[DSH] cubic NaAg₃S₂ [Fd3̄m], neutral Ag antisite on the Na site (Ag_Na), 24-atom simulation cell: calculated widest gap near the Fermi level = 1.644 eV, calculated gap between filled and empty levels = 1.644 eV
[PBEsol] cubic ZrRhAs [F4̄3m]: calculated widest gap near the Fermi level = 1.317 eV, calculated gap between filled and empty levels = 1.317 eV
[HSE06+D3(BJ)] triclinic SbSe₁₁Cl₆ [P1], middle impurity pair: calculated widest gap near the Fermi level = 0.477 eV, calculated gap between filled and empty levels = 0.000 eV
[HSE06] monoclinic Li₂In₂STe₃ [C2]: calculated widest gap near the Fermi level = 2.272 eV, calculated gap between filled and empty levels = 2.272 eV
[r2SCAN] rock-salt SnTe [Fm-3m], Si substituting for Sn, 1 in 16 (remark: doubtful: the cells may differ in a second way, such as a distortion that only some of them made, so their differences needn't come from the stated change): calculated widest gap near the Fermi level = 0.354 eV, calculated gap between filled and empty levels = 0.354 eV; vs measured: undoped SnTe (Fm-3m): band gap = 0.3 eV (0 K)
[HSE06] Sc2InAl3N6 [P-3m1], Ge substituting for Al (site 2 of 2), 1 in 12: calculated widest gap near the Fermi level = 2.072 eV, calculated gap between filled and empty levels = 0.000 eV
[HSE06] tetragonal Pb₂SSe [P4/mmm], neutral vacant S site (Va_S), 32-atom simulation cell: calculated widest gap near the Fermi level = 0.403 eV, calculated gap between filled and empty levels = 0.403 eV; vs measured: undoped PbS0.5Se0.5 (alloy, Fm-3m): band gap = 0.33 eV (300 K)
[LDA] monoclinic gallium(III) sulfide (Ga₂S₃) [Cm], Zn dopant on a Ga site (Zn_Ga) (site 4 of 4), 1 in every 12 substituted (remark: doubtful): calculated widest gap near the Fermi level = 1.663 eV; vs measured: undoped Ga2S3 (Cc): band gap = 3.2 eV
[PBEsol] rhombohedral CdAl₄P₄Se [R3m], neutral vacant P site (Va_P) (site 2 of 4), 40-atom simulation cell (remark: doubtful: the moment doesn't fit the electron count, so bands are partly filled on this k-mesh): calculated widest gap near the Fermi level = 0.328 eV, calculated gap between filled and empty levels = 0.000 eV
[HSEsol] Cd4HgZnTe6 [Cm], neutral Te vacancy (site 1 of 6), 36-atom cell: calculated widest gap near the Fermi level = 1.452 eV, calculated gap between filled and empty levels = 1.452 eV
[r²SCAN+D3(BJ)-ATM] triclinic Mg₈Al₄Ta₄SeN₁₅ [P1]: calculated widest gap near the Fermi level = 2.967 eV, calculated gap between filled and empty levels = 0.498 eV
[HSE06+D3(BJ)] rhombohedral magnesium telluride (MgTe) [R3̄m]: calculated widest gap near the Fermi level = 2.823 eV, calculated gap between filled and empty levels = 2.823 eV; vs measured: MgTe (F-43m): band gap = 3.6 eV
[HSE06] monoclinic MgCd₂Zn₅O₈ [Pm]: calculated widest gap near the Fermi level = 1.816 eV, calculated gap between filled and empty levels = 1.816 eV
[BEEF-vdW] orthorhombic BaPbHf₂O₆ [Amm2], Sb dopant on a Pb site (Sb_Pb), 1 in every 4 substituted: calculated widest gap near the Fermi level = 2.592 eV, calculated gap between filled and empty levels = 0.688 eV
[r2SCAN] rhombohedral InGa₃S₄ [R3m], neutral vacant S site (Va_S) (site 1 of 4), 32-atom simulation cell: calculated widest gap near the Fermi level = 0.657 eV, calculated gap between filled and empty levels = 0.657 eV
[DD-RSH-CAM] rhombohedral PdZnF₆ [R3̄], Ga dopant on a Zn site (Ga_Zn), 1 in every 4 substituted: calculated widest gap near the Fermi level = 3.241 eV, calculated gap between filled and empty levels = 0.000 eV, net spin moment of the cell = 1 μB, largest spin moment on one atom = 0.342 μB
[SOGGA11] wolframite-type scandium niobate [P2/c], La dopant on a Sc site (La_Sc), 1 in every 4 substituted (remark: doubtful: the cell isn't fully relaxed): calculated widest gap near the Fermi level = 3.660 eV, calculated gap between filled and empty levels = 3.660 eV; vs measured: undoped ScNbO4 (monoclinic wolframite-type, P2/c): band gap = 4.8 eV (powder, UV-vis diffuse reflectance)
[HSE06] trigonal Ba₃HfTi₂O₉ [P3̄m1], Sb dopant on a Ti site (Sb_Ti), 1 in every 6 substituted: calculated widest gap near the Fermi level = 3.652 eV, calculated gap between filled and empty levels = 0.000 eV, net spin moment of the cell = 1 μB, largest spin moment on one atom = 0.235 μB
[r²SCANh] orthorhombic La₂OSe₂ [Ibam], Te dopant on a Se site (Te_Se), 1 in every 12 substituted: calculated widest gap near the Fermi level = 1.480 eV, calculated gap between filled and empty levels = 1.480 eV
[HSE06] monoclinic InGa₂Al₃Sb₆ [Pm]: calculated widest gap near the Fermi level = 1.270 eV, calculated gap between filled and empty levels = 1.270 eV
[GW (G₀W₀@r²SCAN)] rhombohedral TlTaF₆ [R3̄m], neutral vacant F site (Va_F), 24-atom simulation cell: calculated widest gap near the Fermi level = 3.998 eV, calculated gap between filled and empty levels = 3.411 eV
[MS0] zinc-blende mercury selenide, Ge dopant on a Hg site (Ge_Hg), 1 in every 16 substituted: calculated widest gap near the Fermi level = 0.323 eV, calculated gap between filled and empty levels = 0.323 eV; vs measured: undoped HgSe (F-43m): band gap = 0.0 eV (zero-gap material)
[RS-DDH] cubic Ca₂RuH₆ [Fm3̄m]: calculated widest gap near the Fermi level = 4.519 eV, calculated gap between filled and empty levels = 4.519 eV
[DD-PBE0] orthorhombic Ca₂ZrO₄ [Pbam], H dopant on an O site (H_O) (5-fold site), 1 in every 16 substituted: calculated widest gap near the Fermi level = 4.335 eV, calculated gap between filled and empty levels = 1.727 eV, net spin moment of the cell = 1 μB, largest spin moment on one atom = 0.234 μB